Computed values

Crystal	Symmetry	System	Theory	Remark	Result	measured
BeLiAs	No. 129	(100) surface plane, film thickness 7.5 Å	DFT (PBE)	-	⟨dNN⟩ 2.352 angstrom; film thickness measured between the outermost atomic centers 5.759 angstrom; min. internuclear distance 2.189 angstrom	-
NiPdGe	No. 129	(100) surface plane, film thickness 7.2 Å	DFT (PBEsol)	-	⟨dNN⟩ 2.383 angstrom; film thickness measured between the outermost atomic centers 5.497 angstrom; min. internuclear distance 2.333 angstrom	-
Sb2SeTe2	No. 160	2D sheet, 1 layer thick	r2SCAN+D4	-	electron effective mass m* 0.12 m_0	-
NiAs-type NiTe	P63/mmc	(10-10) surface, 10.3 Å film	PET-OMat-S (machine-learned potential)	-	γ_surf 0.4 J/m²	-
ordered PdTe0.5Se1.5	No. 4	(100) surface plane, film thickness 6.1 Å	DFT (r2SCAN)	-	calculated smallest direct gap 1.115 eV	-
Ti3TaSi4	Pmmm	-	revTPSS	-	density of states within about 0.4 eV of the Fermi energy 0.565 states/eV per atom	-
ordered MgSn0.25Si0.75N2	No. 160	-	DFT (PBE)	doubtful	direction-averaged hole mass mh (harmonic mean) 1.572 m_0	-
GeSiN2O	P21	-	HSEsol	-	calculated energy gap 5.3 eV	-
SnRb2Br3Cl3	No. 42	neutral Sn vacancy (V(Sn)), supercell size: 36 atoms, reference: pure elements	DFT (PBE)	-	formation enthalpy 5.0 eV	-
villiaumite (sodium fluoride)	-	(001) surface plane, film thickness 9.4 Å	DFT (PBE)	-	E_vac − E_CBM 1.2 eV	-
ordered In1.5Ga0.5O3	No. 146	Mo on the In site (Mo(In)) (site 2 of 3), on 1 of 12 sublattice sites	DFT (PBEsol)	-	substitutional energy 0.9 eV	-
NiCoSi4	No. 59	neutral antisite Co on the Ni sublattice (Co(Ni)), supercell size: 24 atoms, reference: pure elements	DFT (LDA)	doubtful: it includes the strain energy of another functional's geometry	formation enthalpy -0.2 eV	-
MoVS2Se2	P3m1	neutral Se vacancy (next to 3 V), 24-atom cell	PBE+D3(BJ)	-	mean outward displacement of first-shell atoms from the defect site 0.180 angstrom; displacement d_max of the most displaced host atom 0.531 angstrom	-
Ag2Mo3	No. 12	(100) surface plane, film thickness 20.4 Å	DFT (r2SCAN)	-	⟨dNN⟩ 2.558 angstrom; film thickness measured between the outermost atomic centers 18.31 angstrom; min. internuclear distance 2.379 angstrom	-
VTaP2	No. 44	-	MACE-MPA-0 (machine-learned potential)	-	E_f -0.8 eV/atom	-
WMoSe4	C2/m	-	HSE06@PBE	-	calculated smallest direct gap 1.667 eV	WMoSe4 (alloy, P63/mmc): smallest direct gap 1.6 eV (80 K, reflectance)